Computed values

[GFN1-xTB (tight binding)] WMoS2Se2 (space group P3m1), -1% biaxial strain in the (0001) plane: theoretical E_g = 1.2 eV; vs measured: WMoS2Se2 (alloy, P63/mmc): optical gap = 1.74 eV (nanostructure, UV-Vis absorbance)
[DFT-PBEsol] WSiC2 (space group P3m1), +2.25% biaxial strain in the (0001) plane, other dimensions held: theoretical E_g = 0.0 eV
[MACE-MPA-0 (machine-learned potential)] HfCoNiSi2 (space group I-4m2), +1.5% uniaxial strain along [001]: cell volume per atom = 14 A^3/atom
[DFT (r2SCAN)] zirconium mononitride (space group #194), fixed TaN cell: average nearest-neighbor distance = 2.235 Å, average Zr-site bond length (6 nearest neighbors) = 2.235 Å
[PET-OMAD-S (machine-learned potential)] ordered Ge₁.₅Si₁.₅N₄ (space group #44): cell volume per atom = 9 A^3/atom
[GLLB-SC] cubic potassium bismuthide, uniaxially strained by +1% along [110]: theoretical smallest direct gap = 1.813 eV
[revPBE] L12 VPt₃: cell volume per atom = 15 A^3/atom; vs measured: volume = 14.49 Å³/atom (diffraction)
[DFT-PBEsol] YAl₂N₃ (space group #71): min. optical phonon freq. at Γ (imag. as negative) = -209.9 cm^-1
[DFT-PBEsol] Ce₂RuAlO₆ (space group #123), 5 GPa: lattice parameter a = 5.355 Å, cell length c = 3.792 Å, ρ = 7.701 g/cc, average nearest-neighbor distance = 2.014 Å, minimum first-shell coordination distance d_min of Ru = 1.896 Å, first-shell Ru bond distance (max.) = 1.967 Å
[MACE-MPA-0 (machine-learned potential)] GaAl₃Sb₂As₂ (space group #38): elastic-constant Debye temperature T_D = 287.1 K
[DFT (LDA)] lanthanum lutetium oxide (space group #11): theoretical smallest direct gap = 3.930 eV; vs measured: LaLuO3 (perovskite, Pnma): optical gap = 5.6 eV
[PBE+D3] LaAlSi (space group #109), +2% equibiaxial strain in (001): min. optical phonon freq. at Γ (imag. as negative) = 108.0 cm^-1
[DFT (r2SCAN)] Sn₂PbSi (space group #115) (remark: without LO-TO splitting): maximum zone-center phonon frequency (no LO-TO splitting) = 306 cm^-1
[MACE-MPA-0 (machine-learned potential)] PdNi3Si2 (space group P-3m1), at 3 GPa: cell volume per atom = 12 A^3/atom
[LAK] CoPdSi₂ (space group #4), -0.5% equibiaxial strain in (001): N(E) within ~0.2 eV of E_F = 0.411 states/eV per atom
[WC] ruthenium metal: N(E) within ~0.2 eV of E_F = 0.806 states/eV per atom, Fermi velocity averaged over the Fermi surface = 6.715 10⁵ m/s
[HSE06@PBE] RbTlSnF6 (space group P3m1): theoretical E_g = 6.2 eV
[PET-OMat-S (machine-learned potential)] Ca₂NbWO₆ (space group #83), 8 GPa: cell volume per atom = 12 A^3/atom
[DFT-PBE] LiAgB₂ (space group #187), 6 GPa: N(E) within ~0.2 eV of E_F = 0.147 states/eV per atom
[DFT (r2SCAN)] Ru₄Pt₂NiAl₇ (space group #99), -2.4% uniaxial deformation along [110], cell otherwise fixed: N(E) within ~0.4 eV of E_F = 0.409 states/eV per atom, uniaxial normal stress (compression negative) = -9.713 GPa
[DFT (r2SCAN)] B₄N₃P (space group #8): average electron effective mass = 0.43 m_0
[AM05] silver aluminum disulfide (space group #156), uniaxially strained by -1% along [11̄00]: reciprocal of the direction-averaged inverse hole effective mass = 0.733 m_0, energy difference ΔE with respect to the unstrained lattice = 0.637 meV atom⁻¹, uniaxial normal stress (compression negative) = -1.095 GPa
[DFT-PBEsol] Ti₃Mo₅ (space group #12), fixed W₃Mo₅ cell: average nearest-neighbor distance = 2.685 Å, average Ti-site bond length (8 nearest neighbors) = 2.723 Å
[DFT-PBE] GaAl2As3 (space group Cc) (remark: doubtful: it includes the strain energy of another functional's geometry): formation energy = -0.4 eV/atom